C2H3N3OS (P-1): theory against experiment

Volume
- calculated, r²SCAN+rVV10: 10.58 Å³/atom
- expt.: 11.48 Å³/atom (296 K, diffraction)